{"compound": "BeFe4S5", "space_group": "P4/n", "method": "r2SCAN+rVV10", "net moment [μB/atom]": 0.0}
{"compound": "Cu7Sb2S9", "space_group": "C2", "method": "DFT (PBE)", "volume [Å³/atom]": 20}
{"compound": "chalcopyrite TlAgTe2", "method": "r2SCAN+rVV10", "energy of formation [eV/atom]": -0.1, "observed": "TlAgTe2 (I-4m2): formation enthalpy -62.1 kJ/mol (298 K, EMF)"}
{"compound": "Hg2ReF6", "space_group": "C2/m", "method": "r2SCAN meta-GGA", "largest atomic moment [μB]": 1.41, "magnetisation [T]": 0.00, "lead of parallel spins over the best other order [meV per magnetic atom]": -7.5}
{"compound": "Ag3Cu3Mn2O10", "space_group": "P-1", "method": "r2SCAN+U", "energy of formation [eV/atom]": -1.0}
{"compound": "Y3Ga4", "space_group": "Immm", "method": "DFT (PBE)", "energy of formation [eV/atom]": -0.7}
{"compound": "Rb2BaS2", "space_group": "P-3m1", "method": "r2SCAN meta-GGA", "net moment [μB/atom]": 0.0}
{"compound": "CsNiI3", "space_group": "Pm-3m", "method": "r2SCAN+rVV10", "lowest optical vibration at Γ [cm⁻¹]": 52, "highest vibration at Γ, without the longitudinal shift [cm⁻¹]": 105}
{"compound": "ZrTi2Si6", "space_group": "Cmcm", "system": "compare: mixture", "method": "PBEsol against the same mixture", "energy in PBEsol above the mixture of its competing phases [meV per atom]": 14}
{"compound": "Ca2CuFeN2", "space_group": "P42/mcm", "method": "r2SCAN meta-GGA", "density [g/cm³]": 4.09, "cohesive energy [eV/atom]": 4.38}
{"compound": "marcasite-type ruthenium diarsenide", "method": "HSE06 hybrid DFT", "calculated least direct gap [eV]": 1.55}
{"compound": "TiMo", "space_group": "Imma", "method": "r2SCAN meta-GGA", "energy of formation [eV/atom]": -0.1}
{"compound": "BaOsCl6", "space_group": "P-1", "method": "r2SCAN+rVV10", "largest atomic moment [μB]": 1.14, "magnetisation [T]": 0.00}
{"compound": "Ti3MoAl2", "space_group": "P-3m1", "method": "DFT (PBE)", "density [g/cm³]": 5.05, "energy above competing phases [meV/atom]": -32, "cohesive energy [eV/atom]": 5.21, "states at Fermi level [per eV per atom]": 0.39}
{"compound": "BaLaHg4", "space_group": "P6/mmm", "method": "r2SCAN meta-GGA", "density [g/cm³]": 10.14, "energy above competing phases [meV/atom]": -15, "cohesive energy [eV/atom]": 1.90, "states at Fermi level [per eV per atom]": 0.66}
{"compound": "Cd2(CN2)Br2", "space_group": "C2/m", "method": "r2SCAN meta-GGA", "energy of formation [eV/atom]": -0.4}
{"compound": "Na2BaSnTe4", "space_group": "I-42m", "method": "HSEsol", "net moment [μB/atom]": 0.0}
{"compound": "SrAg4Si2", "space_group": "Cmmm", "method": "r2SCAN meta-GGA", "net moment [μB/atom]": 0.0}
{"compound": "Sr3Fe2O4Cl2", "space_group": "I4/mmm", "method": "PBEsol+DMFT at 600 K, paramagnetic", "largest instantaneous local moment along one axis by DMFT [μB]": 3.85, "paramagnet's largest lasting local moment along one axis by DMFT [μB]": 3.8, "gap of the paramagnet by DMFT [eV]": 1.8}
{"compound": "Na3MnScO3F2", "space_group": "P3m1", "method": "r2SCAN+U", "gain of the lowest order found, collinear or not, over the try's own [meV per magnetic atom]": 14.9, "gain of a non-collinear order with the crystal held [meV per magnetic atom]": 19.3, "angle between the nearest spins that lie on no one line [°]": 120, "gain of a non-collinear order over the lowest collinear one [meV per magnetic atom]": 14.9, "gain of a non-coplanar order over the lowest flat or collinear one [meV per magnetic atom]": 0.0, "lead of the lowest order, collinear or not, over parallel spins [meV per magnetic atom]": 166}
{"compound": "β-TiCl3", "space_group": "P63/mcm", "method": "HSE06+D3", "calculated least direct gap [eV]": 2.47, "density [g/cm³]": 2.72, "observed": "TiCl3 (hexagonal): density 2.64 g/cm³ (298 K)"}
{"compound": "FeBO3 (iron borate)", "space_group": "Pnma", "method": "r2SCAN+U", "largest atomic moment [μB]": 4.02, "magnetisation [T]": 0.00, "lead of parallel spins over the best other order [meV per magnetic atom]": -116, "observed": "FeBO3 (R-3c): ordered moment 4.7 μB (for Fe, at 77 K), saturation magnetisation 0.0115 T (300 K)"}
{"compound": "TlBa2BiO6", "space_group": "Fm-3m", "method": "r2SCAN meta-GGA", "density [g/cm³]": 8.19, "energy above competing phases [meV/atom]": 20, "cohesive energy [eV/atom]": 4.39, "states at Fermi level [per eV per atom]": 0.10}
{"compound": "KB2H7", "space_group": "P2_12_12", "method": "DFT (PBE)", "net moment [μB/atom]": 0.0}
{"compound": "ThFeSi", "space_group": "I41md", "method": "r2SCAN meta-GGA", "density [g/cm³]": 8.61, "cohesive energy [eV/atom]": 5.54, "states at Fermi level [per eV per atom]": 0.581}
{"compound": "MnAl2O5", "space_group": "C2/m", "method": "r2SCAN+U", "bulk modulus [GPa]": 153}
{"compound": "CrTaO2(OH)4", "space_group": "P1", "method": "r2SCAN meta-GGA", "net moment [μB/atom]": 0.0}
{"compound": "Sm2CrN3", "space_group": "Immm", "method": "DFT (PBE)", "bulk modulus [GPa]": 160}
{"compound": "Sr3Zn2O4I2", "space_group": "I4/mmm", "method": "r2SCAN+rVV10", "shear modulus [GPa]": 29, "Young's modulus [GPa]": 72}
{"compound": "Ba2NiMnO6", "space_group": "Fm-3m", "method": "r2SCAN+U", "net moment [μB/atom]": 0.7}
{"compound": "RbInTiF6", "space_group": "F-43m", "method": "r2SCAN+U", "net moment [μB/atom]": 0.0}
{"compound": "K2PdBr6 (potassium hexabromopalladate(IV))", "space_group": "Fm-3m", "system": "gap: HSE06, wavelength: 589, thickness: 500", "method": "an independent-particle absorption spectrum (r2SCAN+rVV10, shifted to HSE06's gap)", "calculated height of the onset of absorption above the band gap [eV]": 0.65, "spread of the onset of absorption between polarisations [eV]": 0.00, "absorption coefficient at 589 nm [per μm]": 10.45, "limiting solar efficiency of a film 500 nm thick [%]": 15.1, "refractive index at 589 nm": 3.13, "birefringence at 589 nm": 0.000}